When PrScO3 (Pnma) is measured, the static permittivity is 29 (film, along b, microwave microscopy). HSE06+D3 gives PrScO₃ (praseodymium scandate) (space group Pnma) a static dielectric constant of 21.3. optB88-vdW gives KSbSe2 (space group P-1) a theoretical least direct gap of 1.32 eV.